compound & space group & case & lab value & method & mean atomic volume [Å3/atom] \\
\hline
CdHgZnS$_3$ & No. 156 & - & - & DFT-LDA & 22.5 \\
HgBa$_2$CuO$_4$ & No. 123 & uniaxial strain ∥ [100]: +1% & - & MACE-MPA-0 (machine-learned potential) & 19.1 \\
NaS & No. 221 & external pressure of 6 GPa & NaS (R-3m) at ambient pressure: volume = 26.23 Å³/atom (diffraction) & GGA-PBE & 17.3 \\
LaLuAl$_2$O$_6$ & No. 121 & ε$_{biax}$ = -1% in the (001) plane & - & GGA-PBEsol & 10.1 \\
Mn$_6$Hg$_2$CN & No. 123 & - & - & PET-OMat-S (machine-learned potential) & 13.0 \\
NbW$_2$MoS$_5$Te$_3$ & No. 6 & ε$_{biax}$ = -2% in the (001) plane & - & DFT-LDA & 19.5 \\
Ga3AlN4 & Amm2 & - & - & r²SCAN & 11.2 \\
La$_2$PdNiSi$_4$ & No. 38 & - & - & PET-OMat-S (machine-learned potential) & 19.1 \\
ordered Sc$_{0.75}$Ga$_{0.25}$N & No. 11 & - & - & PET-OMat-S (machine-learned potential) & 11.1 \\
ordered Si$_{0.5}$Ge$_{0.125}$Sn$_{0.375}$ & No. 3 & - & - & PET-OMat-S (machine-learned potential) & 26.2 \\
NbTi$_3$Si$_4$ & No. 47 & - & - & SevenNet-l3i5 (machine-learned potential) & 15.2 \\
Cu$_2$SnWO$_6$ & No. 148 & - & - & r²SCAN & 11.0 \\
SrCaTi$_2$O$_6$ & No. 123 & external pressure of 8 GPa & - & PET-OMat-S (machine-learned potential) & 11.5 \\
Ag$_3$VO$_4$ & No. 15 & - & volume = 14.55 Å³/atom (153 K, diffraction) & PET-MAD-S 1.6 (machine-learned potential) & 14.5 \\
rock-salt HfN & No. 225 & - & volume = 11.53 Å³/atom (diffraction) & CHGNet 0.3.0 (machine-learned potential) & 11.6 \\
Ga$_4$PAs$_2$Sb & No. 8 & - & - & GGA-PBE & 24.5 \\
L12-ordered Fe$_3$Pt & - & - & volume = 12.97 Å³/atom (diffraction) & LAK & 13.8 \\
MnCoNi & No. 156 & - & - & PET-OMat-S (machine-learned potential) & 10.6 \\
ordered Mg$_{0.5}$Hg$_{0.5}$S & No. 160 & - & - & r²SCAN & 24.3 \\
Y$_2$GeO$_5$ & No. 15 & ε$_{biax}$ = -1.6% in the (001) plane & unstrained Y2GeO5 (C2/c): volume = 14.09 Å³/atom (300 K, diffraction) & PET-OMAD-S (machine-learned potential) & 13.6 \\
NaYBi & No. 139 & ε$_{biax}$ = -4.5% in the (001) plane & - & GGA-PBE & 27.5 \\
Hf3ZrSe8 & C2/m & - & - & DFT-LDA & 23.6 \\
L21 CrCo$_2$Al & - & ε$_{biax}$ = +1.6% in the (001) plane & - & PET-OMat-S (machine-learned potential) & 11.8 \\
Pb2SiN2Cl2 & C2/m & at 2 GPa & - & revPBE & 22.0 \\